DFT results

formula	space group	case	functional	remark	result	observed
monoclinic PdCdP4	#7	-	PW91	-	heat of formation -0.15 eV/atom	-
cubic Sb	#221	-	GGA-PBE	doubtful	density of electronic states g(E) within roughly 0.2 eV on either side of the Fermi level 0.477 states/eV per atom	-
orthorhombic HfZrO3S	#25	in the unit cell of HfZrO3Se	MACE-MPA-0+D3(BJ) (machine-learned potential)	-	incompressibility 57 GPa	-
tetragonal Cs2SrV4O12	#123	under uniaxial strain of +3% in the [001] direction	r²SCAN	-	elastic strain energy 3.131 meV atom⁻¹; stress along the uniaxial loading direction (positive for tension) 1.881 GPa	-
trigonal VWSe2Te2	#156	-	PBE+D3(BJ)	-	average volume per atom 21.6 A^3/atom	-
rhombohedral CdCl2	#166	(0001) in-plane biaxial strain of +1.5%	PET-OMat-S+D3(BJ) (machine-learned potential)	-	lowest zone-center optical phonon frequency (negative if imaginary) 125.0 cm-1	-
monoclinic InBN2	#8	-	LDA	-	average volume per atom 13.0 A^3/atom	-
CoPtAl2	P4/mmm	-	GGA-PBE	-	heat of formation -0.77 eV/atom	-
YInGa2O6	P-3m1	+3% biaxial strain in the (0001) plane, other dimensions held	GGA-PBEsol	-	theoretical lowest direct band-gap energy E_dir 1.832 eV	-
tetragonal NiPb3P4	#121	-	GGA-PBE	-	density of electronic states g(E) within roughly 0.2 eV on either side of the Fermi level 0.244 states/eV per atom	-
BaPb3	R-3m	-2.25% biaxial strain in the (0001) plane, other dimensions held	PET-OMAD-S (machine-learned potential)	-	elastic strain energy 7.450 meV atom⁻¹; average in-plane stress (σxx + σyy)/2 (tensile > 0) -1.760 GPa	-
rhombohedral BaCO3	#155	-	SevenNet-l3i5 (machine-learned potential)	-	heat of formation -2.25 eV/atom	BaCO3 (witherite, Pnma): formation enthalpy = -1216.3 kJ/mol, or -2.5212 eV/atom (298 K)
hexagonal CuFeP	#189	pressure: 6 GPa	GGA-PBE	-	density of electronic states g(E) within roughly 0.2 eV on either side of the Fermi level 0.544 states/eV per atom; highest spin magnetic moment among all atomic sites 1.810 μB	-
zinc-blende TaC	-	-	GGA-PBEsol	-	average volume per atom 13.8 A^3/atom	TaC (Fm-3m): volume = 11.04 Å³/atom (diffraction)
orthorhombic RhIrO4	#31	uniaxial ε_[100] = +2.25%, ε⊥ = 0	GGA-PBEsol	-	density of electronic states g(E) within roughly 0.4 eV on either side of the Fermi level 0.527 states/eV per atom; elastic strain energy 9.419 meV atom⁻¹; stress along the uniaxial loading direction (positive for tension) 13.16 GPa	-
orthorhombic GeTiO4	#65	-	GGA-PBE	doubtful	static dielectric constant 149.1	-
orthorhombic Sc2AlN3	#71	-	GGA-PBE	-	heat of formation -1.58 eV/atom	-
tetragonal Ba2HfReO6	#123	-	LDA	-	average volume per atom 13.3 A^3/atom	-
monoclinic ordered Cs0.8Rb0.2F	#12	-	GGA-PBEsol	-	average volume per atom 24.5 A^3/atom	-
SnC3Si	R3m	at 12 GPa	LDA	-	change in cell volume -5.538 %	-
tetragonal Ba2ZrS4	#139	(001) in-plane biaxial strain of +0.5%	GGA-PBEsol	-	elastic strain energy 0.524 meV atom⁻¹; average in-plane stress (σxx + σyy)/2 (tensile > 0) 0.658 GPa	-
rhombohedral Au4PbP10	#160	-	HSEsol	doubtful: the step to a band edge, which was taken from another method's bands, may not hold here	theoretical lowest direct band-gap energy E_dir 1.333 eV	-
tetragonal YTaCu2Si4	#99	-	GGA-PBEsol	-	density of electronic states g(E) within roughly 0.2 eV on either side of the Fermi level 0.280 states/eV per atom	-
cubic Co3Fe	#221	-	LDA	not the ground state	elastic stiffness constant C12 122.1 GPa; elastic stiffness constant C44 216.1 GPa; highest spin magnetic moment among all atomic sites 1.439 μB; Hill-averaged Poisson ratio 0.172; aggregate compressional wave velocity VP 6.315 km/s; transverse sound velocity vt of the polycrystalline aggregate 3.974 km/s	-